CrInO3 (space group #161), +1% biaxial strain in the (11-20) plane by LDA -> largest on-site spin moment 3.023 μB; vs experimental value: CrInO3 (Pnma): ordered moment = 2.5 μB (for Cr, at 1.5 K, by neutron diffraction, on a polycrystal)
kutnahorite (MnCaC2O6) by r²SCAN -> largest on-site spin moment 4.571 μB
KCdVF7 (space group Cmcm) by r²SCAN -> largest on-site spin moment 1.000 μB
Mn2YO4 (space group #15) by PBE (remark: not the ground state) -> largest on-site spin moment 4.388 μB
V2ErGdO8 (space group #119) by HSE06 -> largest on-site spin moment 6.892 μB
In2Ni4BaSi4 (space group #121) by PBE -> largest on-site spin moment 0.000 μB
Ba3B2V3O12 (space group #189) by r²SCAN -> largest on-site spin moment 1.120 μB
Ta2CoEu3O9 (space group #164) by PBE+U -> largest on-site spin moment 6.730 μB
CuMgO2 (space group #38) by PBE -> largest on-site spin moment 0.255 μB
Zn4MnS5 (space group #156), P3m1 order with 10% unlike pairs by PBE+U -> largest on-site spin moment 4.563 μB
rutile nickel fluoride by PBEsol -> largest on-site spin moment 1.584 μB; vs experimental value: ordered moment = 2 μB (tetragonal, for Ni, 23 K)
NiAu4 (space group Im-3m), on the lattice of NiHg4 by WC -> largest on-site spin moment 0.002 μB